{"compound": "1T-HfS2", "space_group": "P-3m1", "system": "+1.5% biaxial strain in the (0001) plane, other dimensions held", "method": "rev-vdW-DF2", "remark": "without LO-TO splitting", "highest Γ-point phonon frequency [1/cm]": 317, "lab value": "unstrained HfS2 (P-3m1): highest zone-centre phonon 338 cm⁻¹ (Raman at room temperature)"}
{"compound": "TlInBr₃", "space_group": "#146", "method": "DFT-PBEsol", "electron band mass [m₀]": 0.38}